DFT results

At the PBE+D3(BJ) level, a two-dimensional structure of Sn2SSe3 (Cm) (3 layers) (remark: doubtful) shows an electron effective mass m* of 0.42 m0.

At the PBEsol level, a (110) slab of GeCSi4 (P-1) (13.8 Å film) shows an average nearest-neighbor distance of 2.006 Å, a slab thickness d between the centres of the outermost atoms of 13.28 Å and a closest atom–atom distance of 1.880 Å.

At the LDA level, a (001) slab of GaAlP2 (Pmmn) (14.4 Å film) shows a γ_surf of 0.8 J m⁻².

According to SevenNet-l3i5 (machine-learned potential), InGaBi2 (P42/nmc) has a formation energy per atom of 0.1 eV atom⁻¹.

At the SCAN level, a (10-11) slab of AlCoO3 (R-3) (7.9 Å film) shows a theoretical bandgap energy of 0.9 eV.

According to LDA, a sheet of SnGeSe2 (P21/m) (1 layer) (remark: doubtful) has an E_vac − E_CBM of 3.6 eV.

At the PBEsol level, a (010) slab of PtIr (Pmmn) (9.6 Å film) shows a vacuum work function of 5.7 eV.

At the PBEsol level, Bi substituting for Hf (5-fold site) in HfC (P63mc) (1 in 16) shows a unit-cell parameter a of 3.640 Å, a lattice constant c of 10.85 Å, an average nearest-neighbor distance at the 5-coordinate dopant site of 2.539 Å and a change in average atomic volume of 10.26 %.

At the rev-vdW-DF2 level, MoWS4 (P-6m2) shows a theoretical widest gap in the density of states around EF of 0.879 eV and a theoretical HOMO-LUMO energy gap ΔEHL of 0.879 eV. Experiment gives MoWS4 (alloy, P63/mmc) a band gap of 1.4 eV (photoluminescence at ambient conditions).

At the optB88-vdW level, Ag-site Zn (site 2 of 2) in InAg3 (Cmmm) (under +0.5% of biaxial strain in the (110) plane, 1 in 24) (remark: doubtful: it includes the strain energy of another functional's geometry) shows a substitutional energy of 0.1 eV.

At the revPBE level, a (100) slab of WGeSi (I4mm) (9.9 Å film) shows a vacuum work function of 4.7 eV.

At the vdW-DF level, Ga7InSb8 (Cm) (close pair) (remark: doubtful: it includes the strain energy of another functional's geometry) shows a pair binding energy (negative = bound) of -0.029 eV.

According to r²SCAN, a (010) slab of SnSrS3 (Pnma) (5.8 Å film) has an ionisation energy of 6.4 eV.

According to r²SCAN, TiO2 (P4_2/nmc) has a mean atomic volume of 10 Å3/atom. In the lab, TiO2 (P42/mnm) shows a volume of 10.39 Å³/atom (diffraction).

At the HSEsol level, a neutral Zn vacancy (site 1 of 2) in MgZn3F8 (Immm) (36-atom cell) shows a theoretical widest gap in the density of states around EF of 6.036 eV, a theoretical HOMO-LUMO energy gap ΔEHL of 0.000 eV, a total magnetization of the cell of 2 Bohr magnetons and a maximum site-projected spin moment of 0.368 Bohr magnetons.

According to PBEsol, a neutral Al-on-Ti antisite (next to 2 Al, 3 As, 6 Pt and 4 Ti) in AlPt2Ti2As (Pmn2_1) (24-atom cell) has a mean radial displacement of the defect's first coordination shell (positive outward) of 0.006 Å and a maximum host-atom displacement of 0.177 Å.

According to PBE, In6ZrSr (P4/mmm) has a N(E) within ~0.4 eV of EF of 0.504 states/eV per atom, an isotropic shear modulus μ (Hill approximation) of 23.49 GPa, an isotropic Young's modulus in the Voigt–Reuss–Hill (VRH) scheme of 60.38 GPa, a C11 of 71.11 GPa, a C12 of 39.66 GPa and a C13 of 31.07 GPa.

At the PBEsol level, the (100) surface of CoNi6 (C2/m) (5.0 Å film) shows a N(E) within ~0.2 eV of EF of 1.516 states/eV per atom, a spin polarisation in the vicinity of the Fermi level of -76.37 % and a maximum site-projected spin moment of 1.725 Bohr magnetons.

At the PET-OMat-S (machine-learned potential) level, Al4P3As (Pm) shows a bulk modulus of 78 GPa.

According to PBE, IrNiSi2 (Pmc21) has a unit-cell parameter a of 3.300 Å, a cell length b of 5.978 Å, a lattice constant c of 5.432 Å, a mass density of 9.516 g/cm³, an average nearest-neighbor distance of 2.345 Å and a closest atom–atom distance of 2.320 Å.

According to rVV10, Ti-site vanadium in MoTiTe4 (P-6m2) (25% V) has a unit-cell parameter a of 3.682 Å, a lattice constant c of 13.87 Å, an average nearest-neighbor distance at the 6-coordinate dopant site of 2.757 Å and a change in average atomic volume of -1.116 %.

At the PET-MAD-S 1.6 (machine-learned potential) level, Sc2YN3 (P-3m1) shows a lowest zone-center optical phonon frequency (negative if imaginary) of 148.3 cm-1.

According to PET-OMat-S (machine-learned potential), Cs2SnBr3Cl3 (Fmm2) has a formation energy per atom of -1.6 eV atom⁻¹.

At the revPBE+D3(BJ) level, a neutral Li interstitial in Li3AsO4 (Pmn21) (32-atom cell, from the pure elements) (remark: doubtful: it includes the strain energy of another functional's geometry) shows a ΔEf of 0.6 eV.